Cu$_2$MgIn$_2$S$_5$ [No. 8] by DFT-HSE06 -> calculated band gap 1.3 eV
TiW$_{31}$ [No. 225], (211) surface by DFT-r2SCAN -> surface energy 3.7 J/m2
Ni2TiO4 [P4122] by DFT-r2SCAN -> volume 10 Å³/atom
Ga$_4$Al$_2$O$_9$ [No. 12] by r2SCAN+rVV10 -> volume 10 Å³/atom
GaSnO$_2$ [No. 166] by DFT-r2SCAN -> logarithmic mean energy of the phonons that couple in r2SCAN 15.9 meV, London penetration depth without defects in r2SCAN 34 nm, coherence length without defects in r2SCAN 12844 nm, product of λ and the phonons' mean square energy in r2SCAN 225 meV²
BaCdCl$_4$ [No. 125] by r2SCAN+rVV10 -> bulk modulus 34 GPa
Zr$_4$Cu$_3$ [No. 139] by DFT-r2SCAN -> bulk modulus 119 GPa
In$_2$O$_3$ [No. 12], no spin by DFT-r2SCAN -> volume 13 Å³/atom [observed: In2O3 (R-3c): volume = 12.61 Å³/atom (diffraction)]
LaScTe$_3$ [No. 62] by DFT-HSE06 -> formation energy -1.6 eV/atom
columbite MgNb$_2$O$_6$, (211) surface by r2SCAN+rVV10 -> surface energy 1.3 J/m2
V$_5$Te$_4$ [No. 12] by DFT-r2SCAN -> density 6.29 g/cm³, energy above competing phases 27 meV/atom, cohesive energy 4.14 eV/atom, states at Fermi level 0.16 per eV per atom
Cd$_8$Si$_8$Sb$_{15}$O [No. 5] by HSEsol (remark: the magnetic order is undecided) -> largest atomic moment 0.06 μB, magnetisation 0.01 T
Heusler Co$_2$TiSn [No. 225], (110) surface, slab: large by learned potential, on a structure that it relaxed and DFT didn't -> adsorption energy of H by a learned potential, on a structure that it relaxed and DFT didn't -0.90 eV, adsorption energy of N by a learned potential, on a structure that it relaxed and DFT didn't -1.63 eV, adsorption energy of H less that of N by a learned potential, on a structure that it relaxed and DFT didn't 0.73 eV
Sr$_3$Al$_3$N$_5$ [No. 2], (10$\bar{1}$) surface by band alignment in G0W0 (on r2SCAN's bands) (remark: about 0.7 eV more on a face of like energy) -> ionisation energy by G0W0 at the most stable face 3.47 eV, electron affinity by G0W0 -0.33 eV
gamma-PbGe$_4$O$_9$ by DFT-HSE06 -> calculated band gap 5.3 eV
BaNd$_2$S$_4$ [No. 62] by DFT-HSE06 -> density 4.77 g/cm³, energy above competing phases -33 meV/atom [observed: density = 4.83 g/cm³ (CaFe2O4 type, X-ray density)]